{"compound": "NiO₄W", "space_group": "P2/c, No. 13", "system": "+3% [100] uniaxial strain", "method": "PBEsol", "remark": "not the ground state; without LO-TO splitting", "highest zone-center phonon [cm-1]": 819, "observed": "unstrained NiO4W (monoclinic wolframite, P2/c): highest zone-centre phonon 892 cm⁻¹ (single crystal, 300 K, polarized Raman scattering)"}
{"compound": "CsCl-type CoGa", "method": "RPBE", "formation energy [eV/atom]": -0.2, "observed": "formation enthalpy -71 kJ/mol (B2)"}
{"compound": "HfO₄Zr", "space_group": "P4̄m2, No. 115", "system": "at p = 6 GPa", "method": "LDA", "calculated smallest direct gap [eV]": 4.256}
{"compound": "CdCl₂", "space_group": "R3̄m, No. 166", "system": "-1% biaxial strain parallel to (0001)", "method": "PBE+D3", "energy relative to the unstrained cell [meV/atom]": 1.106, "mean in-plane stress, positive in tension [GPa]": -0.705}
{"compound": "As₂BGa", "space_group": "P4̄m2, No. 115", "method": "PET-OMAD-S (machine-learned potential)", "volume [Å³/atom]": 18}
{"compound": "Al₂AsSb", "space_group": "P3m1, No. 156", "system": "-2% biaxial strain parallel to (0001)", "method": "HSE06@PBE", "calculated band gap [eV]": 1.1}
{"compound": "As₅In₈Sb₃", "space_group": "Pmm2, No. 25", "system": "Pmm2 site ordering, fraction of unlike pairs = 54%", "method": "PET-OMat-S (machine-learned potential)", "volume [Å³/atom]": 32}
{"compound": "SrPbTi2O6", "space_group": "Amm2", "method": "SevenNet-l3i5+D3(BJ) (machine-learned potential)", "remark": "without LO-TO splitting", "highest zone-center phonon [cm-1]": 772}
{"compound": "NiRuSi₂", "space_group": "P2₁, No. 4", "method": "SevenNet-l3i5 (machine-learned potential)", "remark": "without LO-TO splitting", "highest zone-center phonon [cm-1]": 395}
{"compound": "open-framework Si (Si24)", "method": "GFN1-xTB (tight binding)", "volume [Å³/atom]": 24, "observed": "Si (Fd-3m): volume 20.02 Å³/atom (298 K, diffraction)"}
{"compound": "BiNbO₄", "space_group": "Cmmm, No. 65", "method": "PET-OMAD-S (machine-learned potential)", "bulk modulus [GPa]": 154}
{"compound": "thiospinel Co₂NiS₄", "method": "PBE", "density of states within about 0.4 eV of the Fermi level [states/eV per atom]": 0.539}
{"compound": "Cl₂CsTl", "space_group": "P3̄m1, No. 164", "system": "same cell size and shape as CsTlBr₂", "method": "GW (G0W0 from PBE)", "calculated smallest direct gap [eV]": 5.823}
{"compound": "AlO₄Ta", "space_group": "C2/m, No. 12", "system": "-1.5% [010] uniaxial strain", "method": "PBE", "remark": "doubtful", "electron effective mass [m_e]": 1.33}
{"compound": "CuF₂", "space_group": "Pbca, No. 61", "system": "+1% [100] uniaxial strain", "method": "LDA+U", "magnetic moment [μB/atom]": 0.0}
{"compound": "CoCr₄FeO₈", "space_group": "Imm2, No. 44", "method": "PBE+U", "largest spin moment on one atom [μB]": 3.710}
{"compound": "GeO₄Sn", "space_group": "Pmn2₁, No. 31", "method": "CHGNet 0.3.0 (machine-learned potential)", "volume [Å³/atom]": 11}
{"compound": "In₃Ni₃Sn₂", "space_group": "Pmm2, No. 25", "method": "MACE-MPA-0 (machine-learned potential)", "volume [Å³/atom]": 21}
{"compound": "Bi₂CaMn", "space_group": "P4/nmm, No. 129", "system": "under biaxial strain of +3.6% in the (100) plane, other dimensions fixed", "method": "PBEsol", "magnetic moment [μB/atom]": 0.0}
{"compound": "AgCoCu₂", "space_group": "R3m, No. 160", "method": "EAM (force field)", "lowest optical phonon at the zone centre (negative if imaginary) [cm⁻¹]": 59.81}
{"compound": "Mg2CdZnO4", "space_group": "Pm", "method": "PBE", "hole mass (harmonic mean over directions) [m_e]": 0.856}
{"compound": "CsRb2Fe2F9", "space_group": "P63/mmc", "method": "PBE+U", "largest spin moment on one atom [μB]": 4.390}
{"compound": "CuMnO₂", "space_group": "P1̄, No. 2", "method": "vdW-DF-cx", "remark": "doubtful", "hole mass (harmonic mean over directions) [m_e]": 2.186}
{"compound": "GeO₄Si", "space_group": "Cmmm, No. 65", "method": "HSE06@PBE", "calculated band gap [eV]": 5.0}
{"compound": "Hf₄N₇NbZr₂", "space_group": "C2/m, No. 12", "method": "WC", "calculated band gap [eV]": 0.0}
{"compound": "CdMnTe2", "space_group": "Cm", "system": "+3.6% uniaxial strain along [010], other dimensions held", "method": "MACE-MPA-0 (machine-learned potential)", "energy relative to the unstrained cell [meV/atom]": 8.637, "uniaxial stress, positive in tension [GPa]": 2.146}
{"compound": "CoGa₂O₄", "space_group": "Fd3̄m, No. 227", "method": "MACE-MPA-0 (machine-learned potential)", "volume [Å³/atom]": 11}
{"compound": "GeN₂Zn", "space_group": "R3m, No. 160", "method": "PW91", "bulk modulus [GPa]": 147}
{"compound": "Sr2HfTiO6", "space_group": "Pmm2", "system": "+3% biaxial strain in the (001) plane, other dimensions held", "method": "PBEsol", "electron effective mass [m_e]": 1.89}
{"compound": "wurtzite MgTe", "space_group": "P6₃mc, No. 186", "method": "GW (G0W0 from PBE)", "calculated smallest direct gap [eV]": 3.721, "observed": "band gap 3.49 eV (β, wurtzite, direct)"}
{"compound": "Mn2NiCu", "space_group": "R3m", "system": "+3.6% shear strain between [0001] and [11-20]", "method": "r2SCAN", "density of states within about 0.2 eV of the Fermi level [states/eV per atom]": 1.188, "mean Fermi velocity [10⁵ m/s]": 2.470, "energy relative to the unstrained cell [meV/atom]": 3.380, "shear stress [GPa]": 2.817}
{"compound": "S₄VZr", "space_group": "Pc, No. 7", "system": "FM state", "method": "r2SCAN", "magnetic moment [μB/atom]": 0.2}